DFT results

InGa3Al2As6 (P1), neutral As interstitial, 24-atom cell | HSE | theoretical gap between filled and empty levels 0.000 eV
Au6Sn2Bi (C2/c), (001) surface, 7.0 Å film | r²SCAN | surface energy 0.45 J/m2
Ba2BiTaO6 (C2/m), rubidium on the barium site, 1 out of 8 | HSE (remark: doubtful: it includes the strain energy of another functional's geometry) | substitution energy 3.87 eV
Ba2HFBr2 (P-4m2), Cl substituting for Br, 1 in 8 | HSE | theoretical widest gap near the Fermi level 4.921 eV | theoretical gap between filled and empty levels 4.921 eV
Ca2ZnO3 (Immm), (001) surface, 14.5 Å film | r2SCAN+D3(BJ)-ATM | ionization energy 2.93 eV
PbSn4Se5(100) surface (C2/m), 12.2 Å slab | GGA-PBEsol (remark: doubtful: the cells may differ in a second way, such as a distortion that only some of them made, so their differences needn't come from the stated change) | electron affinity 4.24 eV
Y3Pt2Si3 (Cmcm), aluminum on the silicon site (9-fold site), 1 out of 18 | rev-vdW-DF2 | density of states within about 0.4 eV of the Fermi level 0.419 states/eV per atom
Sc7CoCl12 (R-3), titanium on the scandium site (next to 5 Cl and 1 Co), 1 out of 14 | vdW-DF2 | net spin moment of the cell 0.999 μB | largest spin moment on one atom 0.679 μB
Ti5VGa6 (Immm) | BLYP (remark: doubtful: it includes the strain energy of another functional's geometry) | energy of formation -0.27 eV/atom
SrSnP2O8 (C2/m), silicon on the phosphorus site, 1 out of 6 | GGA-PBEsol | net spin moment of the cell 1 μB | largest spin moment on one atom 0.399 μB
Al3PAs2 (Pm), tellurium on the phosphorus site (site 1 of 2), 1 out of 8 | r2SCAN+D3(BJ)+SOC (remark: doubtful: the k-mesh, or the interpolation on it, may be too coarse) | substitution energy 1.53 eV
Y4Ga2N(001) surface (I4/mmm), 7.4 Å slab | DFT-LDA | density of states within about 0.2 eV of the Fermi level 0.616 states/eV per atom
SnSi3O8 (P3m1) | r²SCAN | energy of formation -2.55 eV/atom
WC-type molybdenum monocarbide, vanadium on the molybdenum site, 1 out of 18 | r²SCAN | substitution energy 0.04 eV
PdNiF2(11-20) surface (R-3m), 7.1 Å slab | BLYP | work function 3.95 eV
SrLa2(10-11) surface (P-3m1), 15.5 Å slab | GGA-PBEsol | density of states within about 0.2 eV of the Fermi level 1.623 states/eV per atom
In2AlNP2 (P1) | r²SCAN | lattice constant a 3.850 Å | lattice constant b 6.723 Å | lattice constant c 10.16 Å
Mg2Pd3AuZn10 (Cm) | r²SCAN | mean distance from Pd to its 11 nearest neighbours 2.703 Å | mean distance from Au to its 11 nearest neighbours 2.741 Å
Ta2MoSe4Te2 (P3m1), antimony on the tellurium site (site 2 of 2), 1 out of 8 | optB88-vdW (remark: doubtful: the cells may differ in a second way, such as a distortion that only some of them made, so their differences needn't come from the stated change) | density of states within about 0.4 eV of the Fermi level 0.597 states/eV per atom
BaMnAlIn2 (P4/mmm) | r²SCAN | volume 24.8 Å³/atom
CeCoC2 (Cc) | r2SCAN+rVV10 (remark: doubtful: it includes the strain energy of another functional's geometry) | energy of formation -0.36 eV/atom
TaNb2Mo4W4 (C2/m) | r²SCAN | energy of formation -0.09 eV/atom
MgHfZn11 (P-1), lithium on the zinc site (site 5 of 7), 1 out of 22 | HSE | substitution energy -0.22 eV
ErCuAl (P-62m) | r²SCAN | density of states within about 0.2 eV of the Fermi level 0.779 states/eV per atom | spin polarisation near the Fermi level -32.62 % | largest spin moment on one atom 2.860 μB; vs measured: ordered moment = 6.7 μB (for Er, neutron diffraction)
ordered In0.8Al0.2N (R3m), selenium on the nitrogen site (site 5 of 5), 1 out of 15 | MACE-MPA-0 (machine-learned potential) | substitution energy 0.28 eV
MnZn2WO6 (R3), cadmium on the manganese site, 1 out of 4 | r2SCAN+rVV10 (remark: not the ground state; doubtful: it includes the strain energy of another functional's geometry) | substitution energy 1.59 eV
ZnB2C8N8 (zinc tetracyanidoborate) (P-3m1) | HSE06+D3 | theoretical band gap 7.40 eV
argutite (germanium oxide), beryllium on the germanium site, 1 out of 8 | GGA-PBEsol (remark: doubtful: the moment doesn't fit the electron count, so bands are partly filled on this k-mesh) | theoretical widest gap near the Fermi level 2.041 eV | theoretical gap between filled and empty levels 0.000 eV; vs measured: undoped GeO2 (rutile, P42/mnm): band gap = 4.68 eV
Rh (metallic rhodium), film, in (0001) orientation,, approximately 13 Å thick | HSE | density of states within about 0.2 eV of the Fermi level 0.967 states/eV per atom
double perovskite Ba2CoMoO6, vanadium on the molybdenum site, 1 out of 4 | HSE | net spin moment of the cell 12.99 μB | largest spin moment on one atom 3.107 μB
PdHgRh2O6 (Cmmm), arsenic on the oxygen site (2-fold site), 1 out of 18 | MACE-MPA-0 (machine-learned potential) | substitution energy 2.58 eV
RhPtPd2Ga2, film, in (110) orientation,, around 7 Å in thickness, indices relative to the ordered structure's axes, outermost Ga exchanged for Sn | SG4 | theoretical band gap 0.00 eV